Calculated properties

Formula, Space group, Functional, Polycrystalline shear modulus G [GPa], Aggregate Young's modulus [GPa], ν_iso, c11 [GPa], c12 [GPa], c13 [GPa], expt.
rhombohedral Be2SiO4, "R-3, No. 148", DFT-PBEsol, 95.2, 243, 0.278, 314, 136, 90.3, "shear modulus = 98.9 GPa (phenacite, single crystal, 298 K, isotropic average), C11 = 341.9 GPa (phenacite, single crystal, 298 K), C12 = 148 GPa, C13 = 136 GPa (phenacite, single crystal, 298 K)"
orthorhombic GdFeO3, "Pnma, No. 62", BLYP, 63.7, 168, 0.317, 233, 127, 109, -